{"compound": "Sr2HfPbO6", "space_group": "C2/m", "method": "LDA", "remark": "doubtful", "hole mass (harmonic mean over directions) [m_e]": 2.321}
{"compound": "ScInAl2As4", "space_group": "P3m1", "system": "(0001) plane strained biaxially by +0.75%", "method": "LDA", "hole mass (harmonic mean over directions) [m_e]": 0.300, "energy relative to the unstrained cell [meV/atom]": 0.935, "mean in-plane stress, positive in tension [GPa]": 0.833}
{"compound": "Si2GeO6", "space_group": "C2", "system": "(001) plane strained biaxially by +1.5%", "method": "PBE", "remark": "doubtful", "hole mass (harmonic mean over directions) [m_e]": 3.522}
{"compound": "Li4ZrTiSi2O10", "space_group": "P4mm", "method": "LAK", "hole mass (harmonic mean over directions) [m_e]": 1.615}
{"compound": "Al3B5N8", "space_group": "Pmm2", "system": "under 1 GPa", "method": "GLLB-SC", "remark": "doubtful", "hole mass (harmonic mean over directions) [m_e]": 1.127}
{"compound": "GaB7N8", "space_group": "Imm2", "system": "under 1 GPa", "method": "GFN1-xTB (tight binding)", "hole mass (harmonic mean over directions) [m_e]": 1.807}
{"compound": "AlB3N4", "space_group": "Imm2", "method": "r²SCAN+D3(BJ)", "remark": "doubtful", "hole mass (harmonic mean over directions) [m_e]": 1.136}
{"compound": "rorisite (CaFCl)", "space_group": "P4/nmm", "system": "+1.2% biaxial strain in the (100) plane", "method": "PBE", "remark": "doubtful", "hole mass (harmonic mean over directions) [m_e]": 5.977}
{"compound": "CaSnTi2O6", "space_group": "P4/mmm", "method": "PBE", "hole mass (harmonic mean over directions) [m_e]": 0.815}
{"compound": "KBaPbNbO6", "space_group": "F-43m", "method": "LDA", "remark": "doubtful", "hole mass (harmonic mean over directions) [m_e]": 1.412}
{"compound": "ZrHf3O8", "space_group": "Cm", "method": "PW91", "remark": "doubtful", "hole mass (harmonic mean over directions) [m_e]": 1.118}
{"compound": "Pb4S2SeTe", "space_group": "Pm", "system": "(100) biaxial strain, ε∥ = +2.25%, ε⊥ = 0", "method": "r²SCAN+rVV10", "hole mass (harmonic mean over directions) [m_e]": 0.309, "energy relative to the unstrained cell [meV/atom]": 8.335, "mean in-plane stress, positive in tension [GPa]": 1.930}
{"compound": "GaSc5N6", "space_group": "Amm2", "system": "(001) plane strained biaxially by -0.5%", "method": "r2SCAN", "hole mass (harmonic mean over directions) [m_e]": 0.387, "energy relative to the unstrained cell [meV/atom]": 0.657, "mean in-plane stress, positive in tension [GPa]": -1.308}
{"compound": "2H-WSe2", "space_group": "P63/mmc", "system": "+1.5% biaxial strain in the (0001) plane", "measured": "WSe2 (1H monolayer, P63/mmc): hole mass = 0.4 m_e (monolayer, doped, scanning SET compressibility)", "method": "GFN1-xTB (tight binding)", "hole mass (harmonic mean over directions) [m_e]": 0.686, "energy relative to the unstrained cell [meV/atom]": 5.234, "mean in-plane stress, positive in tension [GPa]": 2.894}
{"compound": "CsBa2AsBr2", "space_group": "P-6m2", "method": "PBE", "remark": "doubtful", "hole mass (harmonic mean over directions) [m_e]": 1.494}
{"compound": "YF3", "space_group": "Fm-3m", "method": "mBJ", "hole mass (harmonic mean over directions) [m_e]": 3.323}
{"compound": "Pb2HfZrO6", "space_group": "P4mm", "method": "r2SCAN", "hole mass (harmonic mean over directions) [m_e]": 0.600}
{"compound": "Mg2GeSiO6", "space_group": "R3", "method": "RPBE", "hole mass (harmonic mean over directions) [m_e]": 2.235}
{"compound": "SiO2", "space_group": "P6_222", "method": "PBE", "remark": "doubtful", "hole mass (harmonic mean over directions) [m_e]": 3.021}
{"compound": "Ge3Si3N8", "space_group": "P-6", "system": "(0001) plane strained biaxially by -3%", "method": "PBE+D3", "hole mass (harmonic mean over directions) [m_e]": 1.232}
{"compound": "Ga3AlO6", "space_group": "Cm", "system": "+3% uniaxial strain along [001], other dimensions held", "method": "PBE", "hole mass (harmonic mean over directions) [m_e]": 3.854}
{"compound": "B2CS", "space_group": "R3m", "method": "revPBE", "hole mass (harmonic mean over directions) [m_e]": 0.422}
{"compound": "h-BN", "space_group": "P63/mmc", "system": "-2.4% uniaxial strain along [11-20]", "method": "rev-vdW-DF2", "remark": "doubtful", "hole mass (harmonic mean over directions) [m_e]": 0.945}
{"compound": "Ga3AlP4", "space_group": "Cm", "system": "(010) plane strained biaxially by -2%", "method": "r2SCAN", "hole mass (harmonic mean over directions) [m_e]": 0.272, "energy relative to the unstrained cell [meV/atom]": 10.38, "mean in-plane stress, positive in tension [GPa]": -4.044}
{"compound": "MgZn3O4", "space_group": "Cc", "system": "-3% biaxial strain in the (001) plane, other dimensions held", "method": "r2SCAN", "hole mass (harmonic mean over directions) [m_e]": 0.842, "energy relative to the unstrained cell [meV/atom]": 22.30, "mean in-plane stress, positive in tension [GPa]": -10.43}
{"compound": "SnHf3O8", "space_group": "P3m1", "system": "(0001) plane strained biaxially by +0.5%", "method": "LDA", "hole mass (harmonic mean over directions) [m_e]": 1.681, "energy relative to the unstrained cell [meV/atom]": 0.332, "mean in-plane stress, positive in tension [GPa]": 0.433}
{"compound": "Sr2HfTiO6", "space_group": "Amm2", "system": "strained +1.5% in shear between [001] and [100]", "method": "mBJ", "remark": "doubtful", "hole mass (harmonic mean over directions) [m_e]": 1.603}
{"compound": "NaLiTa2O6", "space_group": "R3", "method": "PBEsol", "hole mass (harmonic mean over directions) [m_e]": 2.304}
{"compound": "SnSrTi2O6", "space_group": "Amm2", "method": "revPBE", "hole mass (harmonic mean over directions) [m_e]": 1.700}
{"compound": "monoclinic WO3", "space_group": "P2_1/c", "system": "-1.6% strain applied along the [001] axis", "method": "revTPSS", "remark": "doubtful: the cells may differ in a second way, such as a distortion that only some of them made, so their differences needn't come from the stated change", "hole mass (harmonic mean over directions) [m_e]": 1.728}
{"compound": "LiBiV2O7", "space_group": "C2", "method": "PBEsol", "hole mass (harmonic mean over directions) [m_e]": 1.344}
{"compound": "Bi2S3", "system": "2D form, strained +1% along both in-plane axes", "method": "r2SCAN", "hole mass (harmonic mean over directions) [m_e]": 1.526, "energy relative to the unstrained cell [meV/atom]": 0.884, "mean in-plane stress, positive in tension [N/m]": 0.355}